Calculated properties

crystal; symmetry; system; method; remark; result; lab value
SnBiSbSe4; -; sheet; HSE06@PBE; -; computed smallest direct gap 1.022 eV; -
W3SnS7Se; P3m1, #156; -; rev-vdW-DF2; -; formation energy -0.65 eV/atom; -
CrNb2N3; I4/mmm, #139; -; MACE-MPA-0 (machine-learned potential); not the ground state; "elastic constant C11 353.0 GPa; elastic constant C12 313.6 GPa; elastic constant C13 152.1 GPa; elastic constant C33 466.8 GPa; elastic constant C44 -32.11 GPa"; -
ordered Mg0.5Zn0.5O; R-3m, #166; uniaxially strained by +2% along [0001]; r²SCAN; -; static dielectric constant 16.8; -
Mn6Pt5Cu; Pmmm, #47; -; PET-OMat-S (machine-learned potential); -; bulk modulus 137 GPa; -
ScZrPt4; F-43m, #216; keeping the ScZrIr4 lattice; PBE; -; computed band gap 0.00 eV; -
FeCoO4; -; freestanding sheet, +2% in-plane biaxial strain; PBEsol; -; work function 7.35 eV; -
ordered Si0.5Ge0.5; Pmma, #51; under biaxial strain of -3% in the (010) plane; PET-OMAD-S (machine-learned potential); -; volume 20.4 Å³/atom; -
SnS2; I-42d; -; PBE+D3; -; formation energy -0.35 eV/atom; SnS2 (P-3m1): formation enthalpy -167 kJ/mol (298 K)
SrC2-II; C2/c, #15; -; r²SCAN; -; volume 19.3 Å³/atom; volume 19.25 Å³/atom (diffraction)
RuIr2NbO8; Cmm2, #35; -; LAK; -; density of states within about 0.4 eV of the Fermi level 0.397 states/eV per atom; -
K6ZnTe4; P6_3mc, #186; -; PBE+D3(BJ); -; hole mass (harmonic mean over directions) 0.774 m_e; -
BaSrZrTiO6; Pmm2; +3% biaxial strain in the (001) plane; PBEsol; -; mean electron effective mass 1.37 m_e; -
Co3NiC2; Pm, #6; under biaxial strain of -1.2% in the (001) plane; PBEsol; -; "longest distance from Ni to its first shell of neighbours 1.916 Å; strain normal to the (001) plane 1.488 %"; -
LaAlSc2O6; P-3m1, #164; -; SevenNet-0 (machine-learned potential); -; formation energy -3.11 eV/atom; -
spinel ZnGa2O4; Fd-3m; +3% uniaxial strain along [111], other dimensions held; HSE06@PBE; -; computed smallest direct gap 4.127 eV; -
K3Sb; P63/mmc; -; PW91; -; computed smallest direct gap 0.426 eV; band gap 1.1 eV (α)
ilmenite-type CaSnO3; -; +1% [0001] uniaxial strain, lateral dimensions fixed; RPBE; -; computed band gap 3.28 eV; unstrained CaSnO3 (R-3): band gap 4.4 eV (powder, optical absorption)
BiGaO3; I4/mcm, #140; -; PBE; -; "density 9.063 g/cm³; mean distance to the nearest neighbour 2.088 Å; lattice constant a 5.487 Å; lattice constant c 7.952 Å; mean distance from the Bi site to its 4 nearest neighbours 2.463 Å"; -
Ru3RhAl4; P4/mmm, #123; ordering with P4/mmm symmetry, 33% of pairs unlike; PBEsol; doubtful; density of states within about 0.4 eV of the Fermi level 0.603 states/eV per atom; -
Cu3TaSe4; P-43m, #215; -; HSE06; -; computed smallest direct gap 2.977 eV; -
SrCa3Zn2N4; Amm2; -; r²SCAN; -; volume 16.9 Å³/atom; -
NiFe; R-3m, #166; -; EAM (force field); -; energy relative to the CsCl type structure 109.4 meV/atom; -
Cu3Se2; Cmm2; -3.6% biaxial strain in the (001) plane; vdW-DF-C09; -; "density of states within about 0.2 eV of the Fermi level 0.743 states/eV per atom; mean in-plane stress, positive in tension -1.795 GPa"; -
Zn2SnSe2Te; I4/mmm, #139; -; PET-OMat-S (machine-learned potential); -; lowest optical phonon at the zone centre (negative if imaginary) -115.6 cm⁻¹; -
LiIn; Pm-3m; -; optB88-vdW; -; formation energy -0.30 eV/atom; -
B4N3As; P-6m2, #187; keeping the B4N3P lattice; PBE+D3(BJ); -; computed band gap 0.29 eV; -
LiGe3P3; Pmc2_1, #26; -; LDA; -; volume 19.2 Å³/atom; -
Cs2KInI6; Fm-3m, #225; under biaxial strain of +2.4% in the (001) plane; r²SCAN; doubtful; hole mass (harmonic mean over directions) 1.299 m_e; -
KBiF4; R-3m; -; PBEsol; doubtful; mean electron effective mass 1.32 m_e; -
V2FeAu; P4/mmm, #123; at 8 GPa; PBEsol; -; computed band gap 0.00 eV; -
Ni2CoPd; P4/mmm; -; PET-OMat-S (machine-learned potential); -; lowest optical phonon at the zone centre (negative if imaginary) 116.4 cm⁻¹; -